Crystal & Symmetry & Case & Theory & Result & experiment \\
\hline
ordered ZnSe$_{0.2}$Te$_{0.8}$ & R3m, No. 160 & - & r2SCAN meta-GGA & unit cell dimension a 4.264 Å; c-axis lattice parameter 52.14 Å; calculated density 5.560 g cm⁻³; average nearest-neighbour interatomic distance 2.585 Å & - \\
CaZn$_2$Sb$_2$ & P$\bar{3}$m1, No. 164 & pressurized to 2 GPa & DFT (PBE) & unit cell dimension a 4.440 Å; c-axis lattice parameter 7.349 Å; calculated density 5.484 g cm⁻³; average nearest-neighbour interatomic distance 2.790 Å; shortest Zn–neighbor distance in the first coordination shell 2.694 Å; longest Zn bond length in the first coordination shell 2.781 Å & CaZn2Sb2 (P-3m1) at ambient pressure: a = 4.441, c = 7.464 Å (diffraction) \\
ordered W$_{0.75}$Mo$_{0.25}$O$_3$ & Pmmm, No. 47 & -1% uniaxial strain parallel to [100] & DFT (PBE) & unit cell dimension a 3.786 Å; b-axis lattice constant 5.412 Å; c-axis lattice parameter 10.82 Å; calculated density 6.287 g cm⁻³; average nearest-neighbour interatomic distance 1.902 Å; shortest O–neighbor distance in the first coordination shell 1.893 Å & - \\
MgSnO3 & R32 & +1.2% uniaxial strain along [11-20] & DFT (PBEsol) & unit cell dimension a 5.255 Å; c-axis lattice parameter 14.15 Å; calculated density 5.579 g cm⁻³; average nearest-neighbour interatomic distance 2.046 Å; shortest O–neighbor distance in the first coordination shell 2.040 Å; longest O bond length in the first coordination shell 2.218 Å & - \\
ZnCdHg2S2Te2 & P3m1 & - & DFT-LDA & unit cell dimension a 4.249 Å; c-axis lattice parameter 27.93 Å; calculated density 6.833 g cm⁻³; average nearest-neighbour interatomic distance 2.505 Å; shortest S–neighbor distance in the first coordination shell 2.297 Å; longest S bond length in the first coordination shell 2.581 Å & - \\
ordered ZnSe$_{0.5}$Te$_{0.5}$ & R3m, No. 160 & biaxial ε$_∥$ = -3%, (0001) plane & DFT (PBE) & unit cell dimension a 4.093 Å; c-axis lattice parameter 21.03 Å; calculated density 5.508 g cm⁻³; average nearest-neighbour interatomic distance 2.508 Å; shortest Te–neighbor distance in the first coordination shell 2.590 Å; longest Te bond length in the first coordination shell 2.665 Å & - \\
GeSe$_2$ & I$\bar{4}$2d, No. 122 & +1.5% uniaxial strain parallel to [001] & DFT (PBE) & unit cell dimension a 5.993 Å; c-axis lattice parameter 9.796 Å; calculated density 4.353 g cm⁻³; average nearest-neighbour interatomic distance 2.403 Å; shortest Se–neighbor distance in the first coordination shell 2.403 Å; longest Se bond length in the first coordination shell 2.403 Å & unstrained GeSe2 (I-42d): a = 5.731, c = 9.691 Å (powder X-ray diffraction); unstrained GeSe2 (amorphous): density = 4.22 g/cm³ \\
InGaNAs & P3m1 & - & DFT (PBEsol) & unit cell dimension a 3.746 Å; c-axis lattice parameter 6.187 Å; calculated density 6.039 g cm⁻³; average nearest-neighbour interatomic distance 2.131 Å; shortest As–neighbor distance in the first coordination shell 2.383 Å; longest As bond length in the first coordination shell 2.641 Å & - \\
ferrite (Fe) & - & - & DFT (PBE) & unit cell dimension a 2.829 Å; calculated density 8.194 g cm⁻³; average nearest-neighbour interatomic distance 2.450 Å & a = 2.86 Å, density = 7.86 g/cm³ (pure) \\
hexagonal α-Al$_2$S$_3$ & - & biaxial ε$_∥$ = -1%, (0001) plane & DFT (PBE) & unit cell dimension a 6.559 Å; c-axis lattice parameter 17.44 Å; calculated density 2.303 g cm⁻³; average nearest-neighbour interatomic distance 2.263 Å; shortest S–neighbor distance in the first coordination shell 2.240 Å; longest S bond length in the first coordination shell 2.517 Å & unstrained Al2S3 (P61): a = 6.423, c = 17.83 Å (single crystal, X-ray diffraction), density = 2.37 g/cm³ \\
Ge$_2$SiN$_4$ & P2$_1$/m, No. 11 & biaxial ε$_∥$ = +1.6%, (001) plane & DFT-LDA & unit cell dimension a 7.959 Å; b-axis lattice constant 3.053 Å; c-axis lattice parameter 7.822 Å; calculated density 4.640 g cm⁻³; average nearest-neighbour interatomic distance 1.777 Å; shortest Ge–neighbor distance in the first coordination shell 1.825 Å & - \\
TiNiSi$_2$ & P4/mmm, No. 123 & biaxial ε$_∥$ = -0.75%, (110) plane & DFT (PBEsol) & unit cell dimension a 3.768 Å; c-axis lattice parameter 3.471 Å; calculated density 5.485 g cm⁻³; average nearest-neighbour interatomic distance 2.561 Å; shortest Si–neighbor distance in the first coordination shell 2.561 Å; longest Si bond length in the first coordination shell 2.682 Å & - \\
ZrAl & P4/mmm & - & r2SCAN meta-GGA & unit cell dimension a 3.038 Å; c-axis lattice parameter 4.165 Å; calculated density 5.108 g cm⁻³; average nearest-neighbour interatomic distance 2.992 Å; shortest Zr–neighbor distance in the first coordination shell 2.992 Å; longest Zr bond length in the first coordination shell 3.038 Å & ZrAl (Cmcm): density = 5.022 g/cm³ (X-ray density) \\
YGaAl$_4$N$_6$ & Cm, No. 8 & - & DFT (PBEsol) & unit cell dimension a 11.76 Å; b-axis lattice constant 3.225 Å; c-axis lattice parameter 7.606 Å; calculated density 4.148 g cm⁻³; average nearest-neighbour interatomic distance 1.919 Å; lattice angle β of the conventional cell 103.4 ° & - \\
CsAg2I3 & Cmcm & - & DFT (PBEsol) & unit cell dimension a 11.32 Å; b-axis lattice constant 13.96 Å; c-axis lattice parameter 5.851 Å; calculated density 5.240 g cm⁻³; average nearest-neighbour interatomic distance 2.978 Å & - \\
Ta$_2$Si & I4/mcm, No. 140 & - & DFT-LDA & unit cell dimension a 6.093 Å; c-axis lattice parameter 5.009 Å; calculated density 13.93 g cm⁻³; average nearest-neighbour interatomic distance 2.570 Å; shortest Si–neighbor distance in the first coordination shell 2.504 Å; longest Si bond length in the first coordination shell 2.602 Å & a = 6.157, c = 5.04 Å (CuAl2 type), density = 13.54 g/cm³ (tetragonal, X-ray density) \\
fcc Zr & - & - & DFT (PBEsol) & unit cell dimension a 4.466 Å; calculated density 6.801 g cm⁻³; average nearest-neighbour interatomic distance 3.158 Å & Zr (P63/mmc): density = 6.53 g/cm³ \\
YInSc$_5$N$_7$ & Cm, No. 8 & biaxial ε$_∥$ = -2%, (001) plane & DFT (PBEsol) & unit cell dimension a 10.46 Å; b-axis lattice constant 3.159 Å; c-axis lattice parameter 9.784 Å; calculated density 5.440 g cm⁻³; average nearest-neighbour interatomic distance 2.206 Å; shortest Y–neighbor distance in the first coordination shell 2.296 Å & - \\
TlInP$_2$ & R3m, No. 160 & biaxial ε$_∥$ = +2%, (11$\bar{2}$0) plane & DFT (PBE) & unit cell dimension a 4.320 Å; c-axis lattice parameter 21.32 Å; calculated density 5.599 g cm⁻³; average nearest-neighbour interatomic distance 2.621 Å; shortest P–neighbor distance in the first coordination shell 2.612 Å; longest P bond length in the first coordination shell 2.685 Å & - \\
Sc$_4$Al$_3$N$_7$ & R$\bar{3}$m, No. 166 & biaxial ε$_∥$ = -1.5%, (0001) plane & r2SCAN meta-GGA & unit cell dimension a 3.016 Å; c-axis lattice parameter 52.42 Å; calculated density 4.328 g cm⁻³; average nearest-neighbour interatomic distance 2.118 Å; shortest Al–neighbor distance in the first coordination shell 2.074 Å; longest Al bond length in the first coordination shell 2.075 Å & - \\
ordered CuGa$_{0.5}$Al$_{0.5}$O$_2$ & P$\bar{3}$m1, No. 164 & -1% uniaxial strain parallel to [0001] & DFT (PBEsol) & unit cell dimension a 2.921 Å; c-axis lattice parameter 11.25 Å; calculated density 5.748 g cm⁻³; average nearest-neighbour interatomic distance 1.864 Å; shortest O–neighbor distance in the first coordination shell 1.833 Å; longest O bond length in the first coordination shell 1.971 Å & - \\
ordered MnHf$_{0.5}$Ti$_{0.5}$O$_3$ & R3, No. 146 & - & DFT (PBE) & unit cell dimension a 5.295 Å; c-axis lattice parameter 14.46 Å; calculated density 6.132 g cm⁻³; average nearest-neighbour interatomic distance 2.005 Å & - \\
zinc-blende CdTe & F-43m & - & DFT (PBEsol) & unit cell dimension a 6.493 Å; calculated density 5.824 g cm⁻³; average nearest-neighbour interatomic distance 2.812 Å; shortest Te–neighbor distance in the first coordination shell 2.812 Å; longest Te bond length in the first coordination shell 2.812 Å & a = 6.477 Å (cubic), density = 5.849 g/cm³ \\
ordered Ga$_{0.25}$Sc$_{0.5}$Al$_{0.25}$N & I4/mmm, No. 139 & pressurized to 6 GPa & DFT (PBEsol) & unit cell dimension a 4.284 Å; c-axis lattice parameter 8.663 Å; calculated density 5.068 g cm⁻³; average nearest-neighbour interatomic distance 2.112 Å; average distance from the Ga site to its 6 nearest neighbors 2.185 Å & - \\